Simulation summary

* tetragonal KCu4Se3 in P4/mmm, tetragonal, uniaxial strain ∥ [100]: +2.4%: DFT (PBEsol) volume 19 Å³ per atom
* trigonal Mo2Ru2CP3 in P3m1, trigonal: PET-MAD-S 1.6 (machine-learned potential) volume 13 Å³ per atom
* alpha-gallium(III) oxide: MACE-MPA-0+D3(BJ) (machine-learned potential) volume 10 Å³ per atom; vs measured: Ga2O3 (C2/m): volume = 10.44 Å³/atom (273 K, diffraction)
* InNaO in P4/mmm, +1.5% biaxial strain in the (110) plane: DFT (PBEsol) volume 17 Å³ per atom